Calculated properties

crystal & space group & case & theory & bulk modulus [GPa] & experimental value \\
\hline
ordered ZnS$_{0.5}$Se$_{0.5}$ & #156 & biaxially strained by +0.8% in the (0001) plane & PBEsol & 68 & - \\
rubidium fluoride RbF & #225 & fixed CsF cell & PBEsol & 10 & unstrained RbF (NaCl structure, Fm-3m): bulk modulus = 27.72 GPa (298 K, from single-crystal elastic constants) \\
ordered Ta$_{0.5}$Nb$_{0.5}$P & #187 & - & PBEsol & 208 & - \\
titanium zirconium vanadium carbide TiZrVC$_{2}$ & #160 & - & PET-OMat-S (machine-learned potential) & 165 & - \\
NbRu$_{3}$Al$_{2}$ intermetallic & #164 & - & PET-OMAD-S (machine-learned potential) & 218 & - \\
Sc2NiPd & Fm-3m & - & PET-OMAD-S (machine-learned potential) & 112 & - \\
α-GeTe & #160 & - & PBEsol & 44 & bulk modulus = 35 GPa (synchrotron powder XRD in a diamond anvil cell) \\
ordered HgS$_{0.5}$Te$_{0.5}$ & #156 & - & PBEsol & 48 & - \\
gallium aluminum nitride GaAl$_{2}$N$_{3}$ & #156 & biaxially strained by -2% in the (0001) plane & PBEsol & 224 & - \\
NiCuAl$_{2}$ intermetallic & #123 & - & PBEsol & 153 & - \\
KH & Fm-3m & - & PBEsol & 15 & bulk modulus = 15.6 GPa (powder, high-pressure X-ray diffraction) \\
fluorite CdF2 & Fm-3m & - & PBEsol & 110 & bulk modulus = 106 GPa \\
antiperovskite Sr$_{3}$PbO & - & - & PET-OMAD-S (machine-learned potential) & 44 & - \\
TiTaW$_{2}$ intermetallic & #99 & - & r2SCAN & 212 & - \\
rock-salt RbH & #225 & - & PBE & 11 & bulk modulus = 10 GPa (powder, high-pressure X-ray diffraction) \\
rutile SnO$_{2}$ & #136 & - & PBEsol & 190 & bulk modulus = 211.73 GPa (rutile, 298 K, isothermal, Hill average from single-crystal constants, ultrasonic pulse) \\
rock-salt BaSe & Fm-3m & -1.5% biaxial strain in the (001) plane & PBEsol & 45 & unstrained BaSe (NaCl type, Fm-3m): bulk modulus = 36 GPa (mean cation polyhedral modulus, equals crystal's by symmetry) \\
antiperovskite Sr3NSb & Pm-3m & - & PET-OMAD-S (machine-learned potential) & 50 & - \\
InAl$_{2}$P$_{2}$As & #119 & - & PBEsol & 75 & - \\
B1 KI & - & at 4 GPa & PET-OMAD-S (machine-learned potential) & 30 & KI (NaCl structure, Fm-3m) at ambient pressure: bulk modulus = 11.7 GPa (298 K, adiabatic) \\
YSeH & P-6m2 & +0.8% uniaxial strain along [11-20] & PBEsol & 89 & - \\
TaTiAl$_{6}$ intermetallic & #65 & - & LDA & 132 & - \\
ordered Ga$_{0.25}$Al$_{0.75}$As & #160 & - & PET-OMAD-S (machine-learned potential) & 66 & - \\
TiMoN2 & P-6m2 & - & PBEsol & 332 & - \\